rVV10 gives CrNbSe₄ in P6̄m2 (remark: doubtful) a lattice constant a of 3.389 Å, a lattice constant c of 12.83 Å, a density of 5.997 g/cm³ and a mean distance to the nearest neighbour of 2.554 Å.

r2SCAN predicts that ordered Ge₀.₃₇₅Si₀.₆₂₅ in Amm2 (+3% (001) biaxial strain) (remark: without LO-TO splitting) has a highest zone-center phonon frequency of 464 cm-1.

SevenNet-0 (machine-learned potential) predicts that ordered Hf₀.₂₅Zr₀.₅Ti₀.₂₅O₂ in Cm has a formation energy of -3.33 eV/atom.

r2SCAN+rVV10 gives MoReSTe₃ in P3m1 a volume of 23.8 Å³/atom.

r2SCAN gives TaP in P6̄m2 (constrained to the MoP lattice) a density of states within about 0.2 eV of the Fermi level of 0.141 states/eV per atom.

PBEsol predicts that ordered Zr₁.₅Ti₀.₅N in Pm (-2.4% (010) biaxial strain) has a lattice constant a of 5.151 Å, a lattice constant b of 3.260 Å, a lattice constant c of 10.23 Å, a density of 6.758 g/cm³, a mean distance to the nearest neighbour of 2.127 Å and a shortest distance from Ti to its first shell of neighbours of 2.035 Å.

PBE+D3(BJ) gives GaB₅N₄P₂ in P3m1 a formation energy of -0.08 eV/atom.

PBE gives Er2V2Ti2Si5 in Ibam a formation energy of -0.55 eV/atom.

mBJ predicts that Sr₂AlNbO₆ in P4/mmm (-0.75% [100] uniaxial strain) (remark: doubtful) has a mean electron effective mass of 0.51 m_e.

PBE+D3(BJ) predicts that β-ReCl₄ (+2% [001] uniaxial strain) has a volume of 24.3 Å³/atom.

r2SCAN gives ordered AlP₀.₇₅As₀.₂₅ in R3m a hole mass (harmonic mean over directions) of 0.363 m_e.

GW (G0W0 from PBEsol) predicts that ordered Sc₀.₅Al₀.₅N in P3m1 (pressurized to 10 GPa) has a calculated smallest direct gap of 3.179 eV.

PBEsol gives Mg₂Cd₄S₃Se₃ in P3m1 (constrained to the Mg₂Zn₄S₃Se₃ lattice) a calculated band gap of 1.23 eV.

PBE gives Heusler TiCo₂Sn (remark: doubtful) a density of states within about 0.2 eV of the Fermi level of 0.323 states/eV per atom and a spin polarisation near the Fermi level of 67.60 %.

PBEsol gives TiPd₂Ir in Fm3̄m a volume of 14.7 Å³/atom.

LDA predicts that Al4P2AsSb in Pmm2 (remark: without LO-TO splitting) has a highest zone-center phonon frequency of 407 cm-1.

PBE predicts that Mg3Al2N4 in C2/c (+1.2% uniaxial strain along [100]) has a calculated band gap of 2.65 eV.

PBEsol predicts that CaZn4Cu in Cmmm (-0.75% biaxial strain in the (001) plane) has a volume of 16.1 Å³/atom.

MACE-MPA-0+D3(BJ) (machine-learned potential) predicts that 3R-MoSSe in R3m (-3% biaxial strain in the (0001) plane, other dimensions held) (remark: without LO-TO splitting) has a highest zone-center phonon frequency of 450 cm-1. In the lab, MoSSe (Janus 2H-type monolayer, P3m1) shows a highest zone-centre phonon of 441 cm⁻¹ (monolayer, 298 K, Raman).

PBEsol predicts that RuNiGeSi in Pm (-1% biaxial strain in the (001) plane) (remark: doubtful) has a density of states within about 0.2 eV of the Fermi level of 0.282 states/eV per atom.

PET-OMat-S (machine-learned potential) predicts that Pb2SnTiO6 in R3m (-1.6% uniaxial strain along [0001]) has a volume of 13.4 Å³/atom.

PBEsol predicts that bcc V has a density of states within about 0.2 eV of the Fermi level of 1.709 states/eV per atom and a mean Fermi velocity of 4.091 10⁵ m/s.

PBE0@PBE gives Na₂Hf₃Cl₈ in R3m (+3% (112̄0) biaxial strain) a calculated band gap of 1.57 eV.

PET-OMat-S+D3(BJ) (machine-learned potential) predicts that InGa2As3 in P3m1 has a volume of 24.8 Å³/atom.